HSE06 run on tetragonal calcium nickel aluminum silicide (CaNiAlSi2) (I-4m2, no. 119), constrained to the CaPdAlSi2 lattice (remark: without LO-TO splitting) finished: highest phonon wavenumber at q = 0 (without LO–TO splitting) = 391 cm⁻¹
PET-OMAD-S (machine-learned potential) run on orthorhombic GeS2 (Fdd2, no. 43) finished: mean atomic volume = 27 Å3/atom; vs measured: volume = 24.82 Å³/atom (diffraction)
MACE-MPA-0+D3(BJ) (machine-learned potential) run on trigonal BaZrAs2O8 (P-3, no. 147) finished: C44 = 26.34 GPa, Poisson's ratio (Hill) = 0.252, longitudinal sound velocity vl (polycrystalline) = 3.810 km s⁻¹, S-wave velocity of the polycrystalline material = 2.194 km s⁻¹, ΘD (elastic) = 289.4 K
r²SCAN+D3(BJ) run on HfPt2Se5Te (P3m1), -1.6% biaxial strain in the (0001) plane finished: a-axis length = 3.716 Å, c-axis lattice parameter = 17.66 Å, density ρ = 8.582 g/cc, mean NN distance = 2.578 Å, distance from hafnium to the closest atom in its first coordination shell = 2.658 Å, longest center-to-vertex distance in the Hf coordination polyhedron = 2.663 Å
rVV10 run on monoclinic HfPtS3Se (Cm, no. 8) finished: theoretical band gap = 0.2 eV
PBEsol run on CsLiHgF6 (P3m1) (remark: doubtful: the average over energy may be far from the value at the Fermi level itself, and can even change the other way) finished: density of electronic states g(E) within roughly 0.2 eV on either side of the Fermi level = 0.861 states/eV per atom
HISS run on tetragonal intermetallic Zr4HfGa (P4/mmm, no. 123) finished: theoretical band gap = 0.0 eV
RPA@r²SCAN run on Li3CoO4 (Cmmm) (remark: not the ground state) finished: heat of formation = -1.6 eV per atom
B3LYP+SOC run on RbAlPH (P63mc) (remark: without LO-TO splitting) finished: highest phonon wavenumber at q = 0 (without LO–TO splitting) = 1680 cm⁻¹
r2SCAN run on orthorhombic intermetallic FeCoNiPt (Pmmm, no. 47) finished: mean atomic volume = 12 Å3/atom
r2SCAN run on Rb2Li2PtO4 (C2/m), on the lattice of K2Li2PtO4 finished: theoretical band gap = 1.6 eV
GW (G0W0@r²SCAN) run on rhombohedral CaGa2P2O7 (R32, no. 155) finished: theoretical direct band gap = 6.236 eV